Formula & Space group & System & Functional & Remark & Result & experiment \\
\hline
YTiO3 & Pm-3m & - & MACE-MPA-0 (machine-learned potential) & - & aggregate compressional wave velocity V_P 7.901 km/s; transverse wave speed c_T in a polycrystalline solid 3.974 km/s; Debye temperature Θ_D from the average sound velocity 581.9 K & - \\
Ba4PbZr5O15 & P4/mmm & - & MACE-MPA-0 (machine-learned potential) & - & elastic stiffness c44 70.49 GPa; Poisson's ratio ν_H in the Hill approximation 0.272; aggregate compressional wave velocity V_P 6.442 km/s; transverse wave speed c_T in a polycrystalline solid 3.603 km/s; Debye temperature Θ_D from the average sound velocity 480.8 K & - \\
monoclinic zirconium tetrachloride (ZrCl4) & P2/c & - & r²SCAN+D3(BJ) & doubtful & hole eff. mass (directional harmonic avg.) 1.835 m0 & - \\
L12 ScPd3 & Pm-3m & - & PET-OMAD-S (machine-learned potential) & - & atomic volume 15.4 Å3/atom & volume 15.63 Å³/atom (diffraction) \\
orthorhombic Cu3SiTe & Pmmm & - & PET-OMAD-S (machine-learned potential) & - & heat of formation 0.32 eV atom⁻¹ & - \\
tetragonal PbCaHf2O6 & P4/mmm & - & optB86b-vdW & doubtful: it includes the strain energy of another functional's geometry & heat of formation -3.13 eV atom⁻¹ & - \\
Mg3HgS2Se2 & Cm & - & PET-OMat-S (machine-learned potential) & - & heat of formation -1.04 eV atom⁻¹ & - \\
hexagonal ordered Ta0.5Nb0.5P & P-6m2 & - & r2SCAN & - & atomic volume 15.9 Å3/atom & - \\
trigonal Sc5AlN6 & P-3m1 & - & HSE06 & doubtful: the step to a band edge, which was taken from another method's bands, may not hold here & calculated VBM–CBM gap 1.04 eV & - \\
monoclinic Li2NiAlO4 & C2/m & +1.5% biaxial strain parallel to (001), zero out-of-plane strain & PBE & - & total magnetic moment per atom 0.12 μB/atom & - \\
GeSi3 & P21/m & at 3 GPa & PBE & - & lowest q = 0 optical phonon frequency ν_opt (minus sign if imaginary) 63.31 cm^-1 & - \\
tetragonal Fe3Co2Ni & P4/mmm & - & r2SCAN & - & near-Fermi-level density of states (DOS, window half-width ≈ 0.2 eV) 0.823 states/eV per atom; spin polarization near the Fermi level -66.76 %; largest atomic spin magnetic moment 3.074 Bohr magnetons & - \\
Pd3Al7 & Im-3m & - & LDA & doubtful & near-Fermi-level density of states (DOS, window half-width ≈ 0.4 eV) 0.250 states/eV per atom & - \\
trigonal ordered Mg0.5Zn0.5O & P3m1 & under biaxial strain of -1.5% in the (11-20) plane & PET-MAD-S 1.6 (machine-learned potential) & - & E_strained − E_unstrained 2.724 meV atom⁻¹; average in-plane stress (σ_xx + σ_yy)/2 (tensile > 0) -2.391 GPa & - \\
Na5AgF6 & P2/m & - & PBE & - & unit cell dimension a 5.837 angstrom; cell length b 3.344 angstrom; c 8.300 angstrom; crystallographic density D_x 3.453 g/cm^3; mean nearest-neighbour distance 2.345 angstrom; interaxial angle β in the conventional cell 90.70 degrees & - \\
G-phase Zr6Co7Al16 & - & +1% uniaxial deformation along [001], cell otherwise fixed & EAM (force field) & - & E_strained − E_unstrained 0.557 meV atom⁻¹; uniaxial stress σ (positive in tension) 1.081 GPa & - \\
WTiSi2 & Pmc21 & - & PBE & - & heat of formation -0.37 eV atom⁻¹ & - \\
Cd5Sn & R32 & - & PBEsol & - & unit cell dimension a 5.293 angstrom; c 16.25 angstrom; crystallographic density D_x 8.603 g/cm^3; mean nearest-neighbour distance 3.036 angstrom; shortest Sn–neighbor distance in the first coordination shell 3.056 angstrom; maximum first-shell bond length around tin 3.238 angstrom & - \\
Sr2Fe2OS2F2 & I4/mmm & -1% uniaxial strain along [100] & PBE & - & near-Fermi-level density of states (DOS, window half-width ≈ 0.2 eV) 0.412 states/eV per atom; largest atomic spin magnetic moment 3.395 Bohr magnetons; E_strained − E_unstrained 0.588 meV atom⁻¹; uniaxial stress σ (positive in tension) -1.012 GPa & unstrained Sr2Fe2OS2F2 (I4/mmm): ordered moment 3.3 μB (for Fe, 12 K, neutron powder diffraction) \\
cubic manganese aluminum (MnAl) & Pm-3m & - & PBE & not the ground state & atomic volume 13.1 Å3/atom & - \\
cubic HfZn & Pm-3m & - & PET-OMat-S (machine-learned potential) & - & atomic volume 18.0 Å3/atom & - \\
tetragonal ordered Ge2.5Si0.5N4 & I-4 & -4.5% biaxial strain parallel to (100), zero out-of-plane strain & HSE06@PBE & - & calculated VBM–CBM gap 4.59 eV & - \\
rhombohedral ordered Ge0.875Si0.125 & R3 & under +0.75% shear between [0001] and [1-100] & Tersoff (force field) & - & E_strained − E_unstrained 0.142 meV atom⁻¹; shear stress 0.287 GPa & - \\
monoclinic Ba2TeSeO6 & Pm & - & SevenNet-l3i5 (machine-learned potential) & - & bulk modulus B_0 38 GPa & - \\